{"formula": "TlMnGe2Br8", "sg": "P-1", "xc": "r²SCAN+U+rVV10", "germanium electric field gradient (V_zz) [×10²¹ V/m²]": -12.4, "EFG asymmetry parameter η at the Ge site": 0.37, "modulus of the germanium nuclear quadrupole coupling e²Qq/h [MHz]": 58.7, "max. NQR freq. (Ge) [MHz]": 9.67}
{"formula": "Ti3Fe2Al3", "sg": "P-62m", "xc": "r2SCAN meta-GGA", "modulus of rigidity (G) [GPa]": 74.6, "tensile modulus [GPa]": 183, "Poisson's ratio σ": 0.23, "calculated density [g/cc]": 4.65, "bulk modulus [GPa]": 112, "universal anisotropic index": 0.06}
{"formula": "Rb4At3Br", "sg": "Cmmm", "xc": "r²SCAN shifted to the HSE06 gap + SOC", "index of refraction along a at a wavelength of 589 nm": 1.81, "RI at 589 nm (along b)": 1.80, "refractive index along the c axis at 589 nm": 1.80}
{"formula": "La₂CoNi₃Sb₄", "sg": "P4̄m2", "case": "121Sb nuclear gamma resonance (NGR) spectrum", "xc": "r2SCAN meta-GGA", "mean IS (vs. InSb) [mm/s]": 1.28}
{"formula": "Pd2InGa5", "sg": "Immm", "xc": "r2SCAN meta-GGA", "volume [Å^3/atom]": 17.4}
{"formula": "LaNi₈P₅", "sg": "Pmmn", "xc": "r2SCAN meta-GGA", "average QTAIM charge of La [e]": 1.54, "average QTAIM charge of Ni [e]": 0.15, "average QTAIM charge of P [e]": -0.56}
{"formula": "Sc₃Zn₇Al₂", "sg": "R3̄m", "xc": "r2SCAN meta-GGA", "magnetic moment per atom [μB per atom]": 0.00}
{"formula": "LiBa₃RhO₆", "sg": "C2/c", "xc": "r2SCAN meta-GGA", "Rh local moment [Bohr magnetons]": 0.92}
{"formula": "Fe₃(O₂)₄(PO₄)₂", "sg": "P1̄", "xc": "r²SCAN+U+rVV10", "⟨V_Bader⟩(Fe) [Å3]": 10.8, "⟨V_Bader⟩(P) [Å3]": 2.8, "⟨V_Bader⟩(O) [Å3]": 15.4}
{"formula": "Cs₂SnI₄Br₂", "sg": "C2/m", "xc": "HSE06 hybrid DFT", "theoretical direct gap E_g^dir [eV]": 1.02, "theoretical fundamental gap including spin–orbit effects [eV]": 0.96, "theoretical minimum direct band gap with spin-orbit coupling [eV]": 0.96, "measured": "Cs2SnI4Br2 (alloy, Fm-3m): band gap 1.4 eV (film, from diffuse reflectance spectra), optical gap 1.4 eV (film, UV-vis-NIR absorption edge)"}
{"formula": "La4Ir2Ag5", "sg": "P2/m", "xc": "r2SCAN meta-GGA", "density of states at the Fermi level with spin-orbit coupling [per eV per atom]": 0.45}
{"formula": "Y₄SiAs₂S", "sg": "P2/m", "xc": "r2SCAN meta-GGA", "density of electronic states at ε_F [per eV per atom]": 0.12}